Computed values

[PET-OMat-S (machine-learned potential)] CrB-type CaSi, at 4 GPa: mean atomic volume = 22 Å3/atom [observed: CaSi (Cmcm) at ambient pressure: volume = 24.22 Å³/atom (diffraction)]